First-principles data

BAs (#216), in the unit cell of BP | GW (G0W0 from PBE) | calculated band gap 1.60 eV [experiment: unstrained BAs (zincblende, F-43m): band gap = 1.83 eV (single crystal, UV-Vis transmission)]
Lu2HfB6 (R-3m) | PET-OMAD-S (machine-learned potential) | transverse speed of sound in a polycrystal 4.096 km/s | elastic Debye temperature 616.6 K
SrAlSiH (#156) | PET-OMAD-S (machine-learned potential) | volume 18.4 Å³ per atom
NbMo (#221), superlattice with a 1 + 1 repeat | MACE-MPA-0 (machine-learned potential) | formation energy -0.12 eV per atom
ZrS (#129), under +2.25% shear between [100] and [001] | PBEsol (remark: doubtful) | mean Fermi velocity 5.053 10⁵ m/s
CaCl₂ (#225) | HSE06@PBE | calculated smallest direct gap 6.389 eV [experiment: CaCl2 (Pnnm): band gap = 10.5 eV (single crystal, XPS and quantum yield)]
MgPb3S4 (Pm-3m) | LDA | volume 23.1 Å³ per atom
monteponite (CdO), (111) plane strained biaxially by +0.75% | SevenNet-0 (machine-learned potential) | energy relative to the unstrained cell 0.904 meV/atom | mean in-plane stress, positive in tension 1.406 GPa
bcc Ta, under an applied pressure of 16 GPa | PBE | volume 17.0 Å³ per atom [experiment: Ta (Im-3m) at ambient pressure: volume = 18.01 Å³/atom (diffraction)]
α-Ti, under an applied pressure of 3 GPa | optB88-vdW | resistivity times mean free path, ρλ (along c) 9.684 10⁻¹⁶ Ω m²
zincblende GaAs (#216), under uniaxial strain of +1.5% in the [001] direction | PBE | mean electron effective mass 0.02 electron masses [experiment: unstrained GaAs (cubic, F-43m): electron mass = 0.067 m_e (300 K)]
TiNbMoAl5 (P4/mmm) | PBE | density of states within about 0.2 eV of the Fermi level 0.581 states/eV per atom
δ-HfN, under an applied pressure of 3 GPa | PBEsol | resistivity at 300 K 10.7 μΩ cm [experiment: HfN (NaCl type, Fm-3m) at ambient pressure: resistivity = 32 μΩ cm]
δ-HAlO₂ (#31), +3% equibiaxial strain in (001), other strain components zero | r²SCAN+rVV10 | calculated band gap 6.12 eV
MgHgS₂ (#115), (001) plane strained biaxially by -2% | PBEsol | volume 23.7 Å³ per atom
AuPd₂In (#156) | PBEsol | density 12.94 g/cm³ | mean distance to the nearest neighbour 2.744 Å | lattice constant a 2.973 Å | lattice constant c 8.799 Å | mean distance from the Pd site to its 12 nearest neighbours 2.866 Å